Computed values

Within HSE06, CoBr2 (space group Pnnm) is found to have a calculated direct band gap of 3.43 eV. When CoBr2 (P-3m1) is measured, the band gap is 3.0 eV (film, 1 layer, scanning tunnelling spectroscopy).
Within r2SCAN, Co2Pd5Pt2Sn (space group Cmmm) (remark: the magnetic order is undecided) is found to have a maximum on-site magnetic moment of 2.27 μ_B, a Js of 0.00 T, an abs(P(EF)) of 0.00 % and a lowest energy among non-FM spin configurations, referenced to FM of -3 meV per magnetic atom.
Cs4(CN)I3 (space group Cm) was studied in r2SCAN, where its B0 equals 13 GPa.
Within r2SCAN, InRuO3 (space group R32) is found to have a formation enthalpy of -1.27 eV atom⁻¹.
Within r2SCAN, a (101)-oriented surface of BaGeSb2 (space group I-42d) is found to have an E_surf of 0.38 J/m^2.
Within r2SCAN+U, CoF3 (space group C2/m) is found to have a volume per atom of 12.7 Å³/atom. In the lab, CoF3 (R-3c) shows a volume of 12.09 Å³/atom (diffraction).
MnSc2HfSe6 (space group P-3m1) was studied in r2SCAN+rVV10, where its D_calc equals 5.61 g/cm³, its ΔE vs. competing phases equals 42 meV atom⁻¹ and its cohesive energy equals 5.07 eV atom⁻¹.
Cr15Ga (space group Pm-3m) was studied in r2SCAN, where its volume per atom equals 13.1 Å³/atom.